DFT results

| Crystal | Space group | Method | net magnetization [μB per atom] | measured |
|---|---|---|---|---|
| Y₂MnFeSi₂ | No. 115 | DFT-r2SCAN | 0.00 | - |
| LiTlUS₃ | No. 63 | DFT-r2SCAN | 0.33 | - |
| Fr2UTe3O12 | R-3m | DFT-r2SCAN | 0.00 | - |
| Ag₂VO(P₂O₇) | No. 14 | r²SCAN+U | 0.04 | - |
| YMnGe | No. 62 | DFT-r2SCAN | 0.00 | - |
| LiNpCl₅ | No. 15 | r²SCAN+U | 0.43 | - |
| TiCoCuIn | No. 216 | DFT-r2SCAN | 0.00 | - |
| VPdAu₂ | No. 11 | DFT-r2SCAN | 0.00 | - |
| Gd₃NiSi₂ | No. 62 | DFT-r2SCAN | 3.72 | net moment 3.6 μB/atom (by magnetisation measurements, on an annealed sample) |
| SrCa2MnBr8 | P2/m | r²SCAN+U+rVV10 | 0.00 | - |
| Co₁₃Ni₃ | No. 38 | DFT-r2SCAN | 1.59 | - |
| W17O47 | P2/m | r²SCAN+U | 0.07 | - |
| LiSr3PtO6 | R-3c | DFT-r2SCAN | 0.09 | - |
| Fe₂RhPd₂ | No. 12 | DFT-r2SCAN | 1.61 | - |
| RbNiSnS3 | P21/m | r²SCAN+rVV10 | 0.00 | - |
| ScMn2GeC | Cmcm | DFT-r2SCAN | 0.00 | - |